Simulation summary

H₄CoO₂Cl₂ [Immm]; AM05; largest spin moment on one atom: 2.521 μB; vs measured: H4CoO2Cl2 (C2/m): ordered moment = 3.3 μB (for Co)
CaCr₃V₄O₁₂ [P1̄]; DFT-r2SCAN; largest spin moment on one atom: 3.570 μB
CoTl₂O₄ [Cmcm]; DFT-r2SCAN; largest spin moment on one atom: 2.660 μB
Li2V3SbO8 [R-3m]; PBE+U; largest spin moment on one atom: 1.880 μB
Mo₄AlS₈ [F4̄3m], (001) biaxial strain, ε∥ = +1.5%, ε⊥ = 0; DFT (LDA); largest spin moment on one atom: 0.001 μB
LuCrO3 [R-3c]; DFT-r2SCAN; largest spin moment on one atom: 2.714 μB; vs measured: LuCrO3 (Pnma): ordered moment = 2.76 μB (for Cr, at 1.5 K, by neutron diffraction, on a powder)
TlFeSi2O6 [C222]; DFT-r2SCAN; largest spin moment on one atom: 4.060 μB
Fe₃Ni₂₀B₆ [Fm3̄m]; DFT-PBE; largest spin moment on one atom: 3.140 μB
BaMnSb₂ [I4/mmm], under uniaxial strain of -1.5% in the [110] direction; AM05; largest spin moment on one atom: 4.056 μB; vs measured: BaMnSb2 (I4/mmm): ordered moment = 3.95 μB (for Mn, at 4 K, by neutron diffraction, on a single crystal)
V₂GeO₄F₂ [Pnma], (100) biaxial strain, ε∥ = +2%, ε⊥ = 0; DFT-HSE06; largest spin moment on one atom: 1.526 μB
CaCo₂Si₄O₁₂ [C2]; DFT-r2SCAN (remark: doubtful: differences from other cells or methods may come from unequal k-meshes, smearings or other settings); largest spin moment on one atom: 3.031 μB
Ti2Co21B6 [Fm-3m]; DFT-PBE; largest spin moment on one atom: 1.590 μB